Simulation summary

BaBi3Fe3TiO12 [R3] / HSE06, on the structure from r²SCAN+U / electronic permittivity: 5.81
TiTa2Nb2 [R-3m] / r2SCAN / volume: 17.8 Å³/atom
Hf3O8Sr2 [C2/m], gap: HSE06, wavelength: 589, thickness: 500 / r²SCAN with independent particles and HSE06's gap, where absorption reaches 1 per μm (remark: by direct transitions alone, 0.27 eV above the indirect gap) / photon energy at which absorption reaches 1 per μm: 6.22 eV
carlfriesite (CaO8Te3) / r²SCAN with the gap of HSE06, with independent particles / film's extinction coefficient k at 365 nm: 0.00 / film's refractive index n at 365 nm: 2.33
(100)-oriented β-diboron trioxide surface [Cmc21] / r2SCAN / surface energy: 0.81 J/m2; vs experiment: B2O3 (phase not stated): mean surface energy = 0.096 J/m² (solid)
InGa3Te4 [P63mc] / strained cells' stresses (r²SCAN+rVV10) / longitudinal modulus, as AMSET was given it: 46 GPa
BeLa2O5Sr [Pna21] / HSE06 / net moment: 0.00 μB/atom
La2MgNiO6 [R-3], temperature: 600, bands: hse06, doping: 19 / r²SCAN's bands fitted to HSE06's (with spin-orbit coupling) / band gap of the bands used, in HSE06 with spin-orbit coupling, negative for an overlap: 2.66 eV
YHf2Ga9 [P4/mmm] / Eliashberg theory (on r²SCAN's linear response, with PBEsol's spin-orbit correction) / Sommerfeld coefficient γ in r2SCAN, with any correction for spin-orbit coupling: 13.57 mJ/(mol K²) / superconducting temperature by anisotropic Eliashberg theory in r2SCAN, with any correction for spin-orbit coupling: 1.2 K / electron-phonon coupling λ: 0.53 / superconducting temperature by isotropic Eliashberg theory: 1.2 K / London penetration depth without defects: 41 nm / coherence length without defects in r2SCAN, with any correction for spin-orbit coupling: 641 nm
InN2Zr3 [P63/mmc] / isotropic Eliashberg theory in r²SCAN / superconducting temperature by isotropic Eliashberg theory: 6.4 K
(0001)-oriented CaCu3S3 surface [R-3] / r2SCAN / work function: 5.17 eV
sinoite (disilicon dinitride oxide), temperature: 300 / Boltzmann equation in PET-MAD, on a structure that the potential relaxed and DFT didn't / mean lattice thermal conductivity at 300 K by the Boltzmann equation in a learned potential: 80.95 W/(m K) / lattice thermal conductivity in its best direction at 300 K by the Boltzmann equation in a learned potential: 86.47 W/(m K) / lattice thermal conductivity in its worst direction at 300 K by the Boltzmann equation in a learned potential: 73.60 W/(m K) / ratio of the best direction's lattice thermal conductivity to the worst's at 300 K by the Boltzmann equation in a learned potential: 1.17 / mean lattice thermal conductivity with one isotope of each element at 300 K by the Boltzmann equation in a learned potential: 82.19 W/(m K) / mean width of the phonons, as a share of their frequency, at 300 K by the Boltzmann equation in a learned potential: 0.37 %
ilmenite silver metaantimonate [R-3] / HSE06+D3 / energy of formation: -1.03 eV/atom
MoN2Ti [P21/m] / r2SCAN / volume: 9.8 Å³/atom
Li2Mg3Si2 [R3m] / r2SCAN / lattice thermal conductivity along a at 300 K by the Boltzmann equation in r2SCAN: 3.26 W/(m K) / lattice thermal conductivity along b at 300 K by the Boltzmann equation in r2SCAN: 3.26 W/(m K) / lattice thermal conductivity along c at 300 K by the Boltzmann equation in r2SCAN: 3.56 W/(m K) / free path beyond which half of the heat is carried at 300 K by the Boltzmann equation in r2SCAN: 25.3 nm / mean lattice thermal conductivity with one isotope of each element at 300 K by the Boltzmann equation in r2SCAN: 3.40 W/(m K) / share of the heat-carrying phonons' scattering that is by four-phonon collisions at 300 K by the Boltzmann equation in r2SCAN: 8.2 %
In4Se3 (tetraindium triselenide) [Pnnm] / DD-RSH-CAM with spin-orbit coupling / theoretical band gap: 0.58 eV; vs experiment: band gap = 0.62 eV (optical measurement)